DFT results

When antifluorite Mg$_{2}$Ge is calculated with DFT (r2SCAN), the Poisson's ratio (Voigt–Reuss–Hill average) is 0.160, the aggregate compressional wave velocity V$_{P}$ is 6.263 km/s, the transverse elastic wave velocity in the polycrystal is 3.983 km/s and the Debye temperature Θ$_{D}$ from the average sound velocity is 468.3 K. Experimentally, it has a Debye temperature of 492 K (from elastic constants measured by sound velocities at 80-300 K).

We ran DFT (PBE) on SrHfO3 [Pm-3m] (on the lattice of SrTiO3) and found that its Poisson's ratio (Voigt–Reuss–Hill average) is 0.298, its aggregate compressional wave velocity V$_{P}$ is 7.508 km/s, its transverse elastic wave velocity in the polycrystal is 4.026 km/s and its Debye temperature Θ$_{D}$ from the average sound velocity is 580.7 K. When unstrained SrHfO3 (orthorhombic perovskite, Pnma) is measured, the longitudinal speed of sound is 6118 m/s (ceramic, 298 K, 91% dense, ultrasonic pulse-echo), the transverse speed of sound is 3531 m/s (ceramic, 298 K, 91% dense, ultrasonic pulse-echo) and the Debye temperature is 490 K (ceramic, from elastic constants, 91% dense, ultrasonic pulse-echo).